Simulation summary

NbAgK2O4 (Amm2, no. 38)
functional: DD-r2SCANH with spin-orbit coupling
calculated E_gap: 3.9 eV

NbTiSbO6 (Cc, no. 9)
functional: HSE06
calculated E_gap: 3.5 eV

Sn6HfBa7O21 (P4/mmm, no. 123)
functional: HSE06
calculated E_gap: 2.6 eV

sodium pertechnetate (Fd-3m, no. 227)
functional: r²SCAN
calculated E_gap: 3.9 eV

silicon diselenide (I-42d, no. 122)
functional: HSE06
calculated E_gap: 3.4 eV
experiment: SiSe2 (phase not stated): band gap 2.4 eV

CaBa2Br6 (P-62m, no. 189)
functional: HSE06
calculated E_gap: 4.5 eV

NaZrSe2 (R-3m)
functional: r2SCAN+rVV10
calculated E_gap: 0.0 eV

TaBaNF4 (P4, no. 75)
functional: r²SCAN
calculated E_gap: 2.6 eV

AlZn3Li2 (P63/mmc, no. 194)
functional: r²SCAN
calculated E_gap: 0.0 eV

ZnMgCaN2 (P3m1, no. 156)
functional: DD-RSH-CAM with spin-orbit coupling
calculated E_gap: 2.8 eV
experiment: ZnMgCaN2 (alloy, P-3m1): band gap 2.45 eV (300 K, band-to-band photoluminescence peak)

SnBaN2 (P63/mmc, no. 194)
functional: HSE06
calculated E_gap: 1.8 eV

TiGe2O6 (P42/mnm, no. 136)
functional: r²SCAN
calculated E_gap: 1.9 eV

LiAuTe (Cmcm)
functional: DD-r2SCANH with spin-orbit coupling
calculated E_gap: 2.0 eV

PtNa (P63/mmc, no. 194)
functional: r²SCAN
calculated E_gap: 0.0 eV

BSeBr (P21, no. 4)
functional: HSE06
calculated E_gap: 2.5 eV

Ni3PS4 (C2, no. 5)
functional: r²SCAN
calculated E_gap: 0.0 eV